First-principles data

FeSb (Cmcm) was studied in r2SCAN, where its energy of formation equals 0.1 eV/atom. When FeSb (P63/mmc) is measured, the formation enthalpy is -10 kJ/mol (298 K).
SnK$_{2}$Se$_{3}$ (P-1, No. 2) was studied in HSE06, where its theoretical least direct gap equals 2.63 eV.
Within r2SCAN, GaNi$_{2}$Mn$_{3}$ (Pmmm, No. 47) is found to have a largest atomic moment of 3.92 μB, a magnetisation of 1.29 T, a size of the spin polarisation at Fermi level of 9 % and a lead of parallel spins over the best other order of -43 meV per magnetic atom.
V2N3 (Pnma) was studied in r2SCAN, where its net moment equals 0.1 μB/atom.
TaAc$_{2}$LiO$_{6}$ (P2$_{1}$/c, No. 14) (ion: Li, by: vacancy, directions: 1) was studied in r2SCAN (on a learned potential's structures, which DFT didn't relax again where its forces were small, with any size correction from that potential's own relaxations), where its migration barrier for Li by vacancies equals 3.96 eV.
Within PBE, YBiSe3 (R3m) is found to have a density of 5.76 g/cm³, an energy above competing phases of 34 meV/atom and a cohesive energy of 4.04 eV/atom.
Within PBEsol+U+V, alpha-FeSO4 (Cmcm) (element: Fe) is found to have a mean U by linear response of 7.83 eV, a mean V to the ligands by linear response of 1.14 eV and a d share of the valence-band top by PBEsol+U+V of 5 %.
Within HSE06, Cs2CaYBr6 (P-6m2) is found to have a theoretical least direct gap of 1.11 eV.
GaSrLiAs$_{2}$ (P2/m, No. 10) was studied in r2SCAN, where its density equals 4.56 g/cm³ and its cohesive energy equals 3.34 eV/atom.
WGaB (Cmcm) was studied in r2SCAN, where its volume equals 12 Å³/atom.
Within r2SCAN+rVV10, niobium dioxide (P2$_{1}$/c, No. 14) is found to have a volume of 11 Å³/atom. Experimentally, NbO2 (I41/a) has a volume of 11.72 Å³/atom (diffraction).
Co$_{2}$BaO$_{4}$ (C2, No. 5) was studied in r2SCAN+U, where its largest atomic moment equals 2.72 μB, its magnetisation equals 0.00 T and its lead of parallel spins over the best other order equals -243 meV per magnetic atom.
lead(II) fluoride (I-42m, No. 121) was studied in r2SCAN+rVV10, where its volume equals 16 Å³/atom. Experiment gives PbF2 (Fm-3m) a volume of 17.46 Å³/atom (diffraction).
Within TASK, lithium aluminum oxide (I-42d, No. 122) is found to have a theoretical excess of the least direct gap over the band gap in TASK of 0.22 eV.
Fe$_{4}$NbSi$_{2}$ (P4$_{2}$/mnm, No. 136) was studied in r2SCAN, where its theoretical band gap equals 0.0 eV.
NbTi$_{3}$Sb$_{2}$ (Immm, No. 71) was studied in PBE, where its volume equals 19 Å³/atom.
Within HSE06, AlTlTe$_{2}$ (I4/mcm, No. 140) is found to have a net moment of 0.0 μB/atom.
sodium niobium oxide (Pna2$_{1}$, No. 33) was studied in r2SCAN, where its volume equals 12 Å³/atom. Measurements on NaNbO3 (Pbcm) find a volume of 11.92 Å³/atom (diffraction).
MoSCl$_{3}$ (C2/c, No. 15) was studied in r2SCAN+D4, where its largest atomic moment equals 0.88 μB, its magnetisation equals 0.00 T and its lead of parallel spins over the best other order equals -29 meV per magnetic atom.
YMgPd2 (Fm-3m) (compare: mixture) was studied in RPBE, where its volume in RPBE equals 19.96 Å³ per atom and its formation energy in RPBE equals -0.791 eV per atom.
Ru2IrSb3S3 (Pc) was studied in PBE, where its volume equals 19 Å³/atom.
Within PBE, U4Zn7Ge6 (Im-3m) is found to have a net moment of 0.0 μB/atom.
Within r2SCAN+U, Ra2TiReO6 (C2) is found to have a largest atomic moment of 1.18 μB, a magnetisation of 0.00 T and a lead of parallel spins over the best other order of -406 meV per magnetic atom.
TcWK$_{2}$O$_{6}$ (P4/mmm, No. 123) was studied in r2SCAN, where its lead of parallel spins over the best other order equals -340 meV per magnetic atom.